[r2SCAN+rVV10] orthorhombic CGeSnTi [Pmm2]: mean density of states in a window of roughly ±0.2 eV centred on EF = 0.554 states/eV per atom, avg. Fermi velocity vF = 4.006 10⁵ m/s
[DFT (PBE)] monoclinic AlAs₂Bi₂Ga₃ [Pm], -2% isotropic strain within the (001) plane: mean density of states in a window of roughly ±0.2 eV centred on EF = 0.101 states/eV per atom, total energy per atom referenced to zero strain = 7.527 meV/atom, mean in-plane stress (negative in compression) = -2.146 GPa
[DFT (PBEsol)] tetragonal Cu₂Pb₂Th [P4/nmm]: mean density of states in a window of roughly ±0.2 eV centred on EF = 0.333 states/eV per atom
[DFT-LDA] B2 RuAl [Pm-3m]: mean density of states in a window of roughly ±0.2 eV centred on EF = 0.757 states/eV per atom, avg. Fermi velocity vF = 5.805 10⁵ m/s, arithmetic mean of the Voigt and Reuss shear moduli = 117.6 GPa, aggregate Young's modulus Y (VRH) = 302.0 GPa, C11 = 354.8 GPa, C12 = 172.0 GPa; vs measured: shear modulus = 106 GPa (polycrystal, experimental column of Table 8), Young's modulus = 267 GPa (B2)
[LDA+SOC] B2 RuTi: mean density of states in a window of roughly ±0.2 eV centred on EF = 0.262 states/eV per atom, avg. Fermi velocity vF = 7.094 10⁵ m/s
[DFT-LDA] cubic Co₄TaV [F-43m]: mean density of states in a window of roughly ±0.2 eV centred on EF = 1.781 states/eV per atom, highest spin magnetic moment among all atomic sites = 0.000 Bohr magnetons
[DFT (PBEsol)] monoclinic AuCu₂Ni₃Sn₂ [Pm], +1.2% isotropic strain within the (001) plane: mean density of states in a window of roughly ±0.2 eV centred on EF = 0.533 states/eV per atom, total energy per atom referenced to zero strain = 2.379 meV/atom, mean in-plane stress (negative in compression) = 2.329 GPa
[LAK] tetragonal Mn₂Si₂Sm [I4/mmm]: mean density of states in a window of roughly ±0.2 eV centred on EF = 0.827 states/eV per atom, spin polarization near the Fermi level = 6.74 %, highest spin magnetic moment among all atomic sites = 5.021 Bohr magnetons
[WC] WC-type NbN [P-6m2], -2.4% biaxial strain in the (10-10) plane: mean density of states in a window of roughly ±0.2 eV centred on EF = 0.122 states/eV per atom
[PBE+rVV10L] rhombohedral CoRh [R-3m]: mean density of states in a window of roughly ±0.2 eV centred on EF = 1.495 states/eV per atom, avg. Fermi velocity vF = 3.574 10⁵ m/s, spin polarization near the Fermi level = -23.32 %, highest spin magnetic moment among all atomic sites = 1.794 Bohr magnetons
[MS2] Pb2ZnS2Se [I-4m2], on the lattice of Cd2ZnS2Se: mean density of states in a window of roughly ±0.2 eV centred on EF = 0.144 states/eV per atom
[AM05] hexagonal BiTi₃ [P6₃/mmc], +2% isotropic strain within the (0001) plane: mean density of states in a window of roughly ±0.2 eV centred on EF = 1.607 states/eV per atom
[DFT (PBEsol)] tetragonal BIn₂Sb₃ [I-4m2]: mean density of states in a window of roughly ±0.2 eV centred on EF = 0.127 states/eV per atom
[vdW-DF-cx] Fe2Ru2Ni [I4mm]: mean density of states in a window of roughly ±0.2 eV centred on EF = 1.261 states/eV per atom, spin polarization near the Fermi level = -17.82 %, highest spin magnetic moment among all atomic sites = 2.552 Bohr magnetons
[rev-vdW-DF2] rhombohedral Al₂Se₂Te [R3m], using the Ga₂Se₂Te cell parameters: mean density of states in a window of roughly ±0.2 eV centred on EF = 0.208 states/eV per atom
[optB88-vdW] Ca3TaCAs2 [P-6m2]: mean density of states in a window of roughly ±0.2 eV centred on EF = 0.551 states/eV per atom
[DFT (PBE)] tetragonal As₂CuGaRb [P-4m2] (remark: doubtful): mean density of states in a window of roughly ±0.2 eV centred on EF = 0.203 states/eV per atom
[r2SCAN meta-GGA] trigonal AsIn₃NP [P3m1]: mean density of states in a window of roughly ±0.2 eV centred on EF = 0.093 states/eV per atom
[DFT (PBEsol)] orthorhombic NbTa₂W₃ [Cmmm], -1% isotropic strain within the (001) plane: mean density of states in a window of roughly ±0.2 eV centred on EF = 0.698 states/eV per atom, total energy per atom referenced to zero strain = 3.617 meV/atom, mean in-plane stress (negative in compression) = -3.418 GPa
[DFT (PBE)] cubic BPt₃Sc [Pm-3m], using the ScRh₃B cell parameters (remark: doubtful: the average over energy may be far from the value at the Fermi level itself, and can even change the other way): mean density of states in a window of roughly ±0.2 eV centred on EF = 0.635 states/eV per atom
[DFT (PBE)] Tl [P63/mmc], at 4.5 GPa: mean density of states in a window of roughly ±0.2 eV centred on EF = 0.411 states/eV per atom, avg. Fermi velocity vF = 11.73 10⁵ m/s, directionally averaged bare plasma frequency = 8.223 eV, free-carrier plasma energy in the ab plane = 7.707 eV, c-axis Drude plasma frequency = 9.169 eV, mean ρ0 × λ over crystal directions = 9.958 10⁻¹⁶ Ω m²
[DFT (PBEsol)] cubic Bi₂K [Fd-3m] (remark: doubtful): mean density of states in a window of roughly ±0.2 eV centred on EF = 0.613 states/eV per atom
[RPBE+SOC] cubic TiC (titanium monocarbide) [Fm-3m], using the HfC cell parameters: mean density of states in a window of roughly ±0.2 eV centred on EF = 0.175 states/eV per atom, avg. Fermi velocity vF = 5.300 10⁵ m/s
[r2SCAN meta-GGA] tetragonal O₆RuSr₂Ti [P4/mmm], +1.2% isotropic strain within the (100) plane: mean density of states in a window of roughly ±0.2 eV centred on EF = 0.133 states/eV per atom, spin polarization near the Fermi level = -85.42 %, highest spin magnetic moment among all atomic sites = 1.427 Bohr magnetons, total energy per atom referenced to zero strain = 4.009 meV/atom, mean in-plane stress (negative in compression) = 4.689 GPa
[DFT (PBEsol)] B2 RuZr [Pm-3m]: mean density of states in a window of roughly ±0.2 eV centred on EF = 0.307 states/eV per atom, avg. Fermi velocity vF = 6.941 10⁵ m/s, melting point = 2298 K; vs measured: melting point = 2100 °C (CsCl type)
[r2SCAN meta-GGA] rhombohedral antimony, -1.5% axial strain in the [1-100] direction (remark: doubtful): mean density of states in a window of roughly ±0.2 eV centred on EF = 0.067 states/eV per atom
[DFT (PBE)] trigonal CrHfN₃Nb [P3m1], +2% axial strain in the [0001] direction: mean density of states in a window of roughly ±0.2 eV centred on EF = 0.331 states/eV per atom, spin polarization near the Fermi level = -5.98 %, highest spin magnetic moment among all atomic sites = 2.363 Bohr magnetons
[DFT (PBE)] orthorhombic iron tetraboride, under 2.5 GPa: mean density of states in a window of roughly ±0.2 eV centred on EF = 0.336 states/eV per atom
[DFT (PBE)] trigonal AuInSn [P3m1]: mean density of states in a window of roughly ±0.2 eV centred on EF = 0.431 states/eV per atom, avg. Fermi velocity vF = 10.80 10⁵ m/s
[DFT (PBE)] TaNb3C4 [Cmmm], -1% biaxial strain in the (001) plane: mean density of states in a window of roughly ±0.2 eV centred on EF = 0.341 states/eV per atom, total energy per atom referenced to zero strain = 4.813 meV/atom, mean in-plane stress (negative in compression) = -6.795 GPa
[r2SCAN+rVV10] tetragonal AlBiCa₄ [P4mm]: mean density of states in a window of roughly ±0.2 eV centred on EF = 0.654 states/eV per atom
[DFT (PBEsol)] tetragonal Hf₂N (dihafnium nitride) [P4₂/mnm], +1.5% isotropic strain within the (001) plane: mean density of states in a window of roughly ±0.2 eV centred on EF = 0.415 states/eV per atom, mean in-plane stress (negative in compression) = 6.235 GPa